Benchmark for CsBa2Nb3O10 (P4/mmm)

### Volume
| source | value | notes |
|---|---|---|
| HSE | 15.55 Å³/atom | calculated |
| GGA-PBE | 16 Å³/atom | calculated |
| r²SCAN | 15.6 Å³/atom | calculated |
| expt. | 15.40 Å³/atom | diffraction |

### Lattice constant a
| source | value | notes |
|---|---|---|
| r²SCAN | 3.977 Å | calculated |
| expt. | 3.977 Å | diffraction |
| expt. | 3.977 Å | neutron powder diffraction |

### Lattice constant c
| source | value | notes |
|---|---|---|
| r²SCAN | 15.76 Å | calculated |
| expt. | 15.579 Å | diffraction |